First-principles data

According to MACE-MPA-0 (machine-learned potential), rhombohedral AgMo (No. 166) has a V/N of 16.5 Å³ per atom.
According to SevenNet-0 (machine-learned potential), cubic ordered LiTa0.75Nb0.25O3 (No. 229) has a V/N of 12.5 Å³ per atom.
According to DFT-r2SCAN, orthorhombic PdPtNi4Mn2 (No. 47) (+2.25% equibiaxial strain in (001)) has a V/N of 12.8 Å³ per atom.
At the DFT-r2SCAN level, Al6N2P3As (P3m1) shows a V/N of 17.2 Å³ per atom.
At the DFT-HSE06 level, monoclinic Cd2BaCs2Te4 (No. 12) shows a V/N of 42.7 Å³ per atom.
According to DFT-PBEsol, rhombohedral Ta3Sb2 (No. 166) has a V/N of 20.7 Å³ per atom.
According to MACE-MPA-0 (machine-learned potential), rhombohedral NbMoCSi (No. 160) (pressure: 3 GPa) has a V/N of 13.1 Å³ per atom.
At the r²SCAN+D3(BJ) level, C7H5P (Pc) (at 1.5 GPa) shows a V/N of 10.5 Å³ per atom.
According to DFT-PBEsol, monoclinic W4BC (No. 13) has a V/N of 12.6 Å³ per atom.
According to DFT-PBEsol, hexagonal Sc3O (No. 182) has a V/N of 17.2 Å³ per atom.
According to DFT-r2SCAN, MgMnIn4Se8 (R3m) (remark: not the ground state) has a V/N of 25.9 Å³ per atom.
At the rSCAN level, ZnO (Pm-3m) shows a V/N of 9.2 Å³ per atom. As measured, ZnO (P63mc) has a volume of 11.80 Å³/atom (diffraction).
At the DFT-r2SCAN level, monoclinic CuPt (No. 12) shows a V/N of 13.7 Å³ per atom.
According to DFT (LDA), rhombohedral ordered AlSe0.5S0.5 (No. 160) has a V/N of 22.4 Å³ per atom.
At the DFT-HSE06 level, hexagonal GaCaAsO (No. 186) shows a V/N of 19.0 Å³ per atom.
According to SG4, Zr3Ti3CoSeS (P-6) has a V/N of 16.2 Å³ per atom.
At the DFT-r2SCAN level, trigonal diniobium carbide (Nb2C) (No. 164) shows a V/N of 14.1 Å³ per atom.
According to DFT-PBEsol, tetragonal NbGaBa2O6 (No. 123) (uniaxial strain ∥ [100]: -0.8%) has a V/N of 13.0 Å³ per atom.
At the DFT-PBEsol level, cubic PtTa (No. 221) shows a V/N of 16.6 Å³ per atom.
At the rigid-ion Morse (force field) level, monoclinic ordered Mg0.125Zn0.875O (No. 8) (+0.8% equibiaxial strain in (100)) shows a V/N of 11.8 Å³ per atom.
At the rigid-ion Morse (force field) level, BaAl2ZrO6 (P4/mmm) (at 20 GPa) shows a V/N of 9.7 Å³ per atom.
According to DFT-r2SCAN, trigonal Al2Ga4PSb5 (No. 156) has a V/N of 27.5 Å³ per atom.
According to rev-vdW-DF2, hexagonal MoSTe (No. 187) has a V/N of 21.3 Å³ per atom.
At the CHGNet 0.3.0+D3(BJ) (machine-learned potential) level, rhombohedral Ga5In2PSb6 (No. 160) (uniaxial strain ∥ [0001]: +3.6%) (remark: doubtful: it relaxed to a cell whose proportions differ from the given one's by over 8%) shows a V/N of 28.2 Å³ per atom.
At the DFT-r2SCAN level, rhombohedral Ga6InSb5As2 (No. 160) shows a V/N of 28.0 Å³ per atom.
According to DFT-HSE06, C40 titanium disilicide (No. 180) has a V/N of 13.9 Å³ per atom. In the lab, TiSi2 (Fddd) shows a volume of 14.14 Å³/atom (diffraction).
According to GFN1-xTB (tight binding), Al7P6Sb (Cm) has a V/N of 21.8 Å³ per atom.
At the DFT-PBEsol level, orthorhombic Ni5CoFe2 (No. 47) shows a V/N of 10.6 Å³ per atom.
According to DFT-PBEsol, cubic Ni4Ru3FeNb4Mg4 (No. 215) has a V/N of 14.2 Å³ per atom.
According to DFT-HSE06, monoclinic ordered TaReS3Te0.5Se0.5 (No. 8) has a V/N of 23.0 Å³ per atom.
According to PET-MAD-S 1.6+D3(BJ) (machine-learned potential), β-silver aluminate (+1% equibiaxial strain in (001)) has a V/N of 12.7 Å³ per atom. In the lab, unstrained AgAlO2 (Pna21) shows a volume of 12.73 Å³/atom (diffraction).
At the MACE-MPA-0 (machine-learned potential) level, orthorhombic MoWC (No. 29) (uniaxial strain ∥ [001]: -0.8%) shows a V/N of 12.5 Å³ per atom.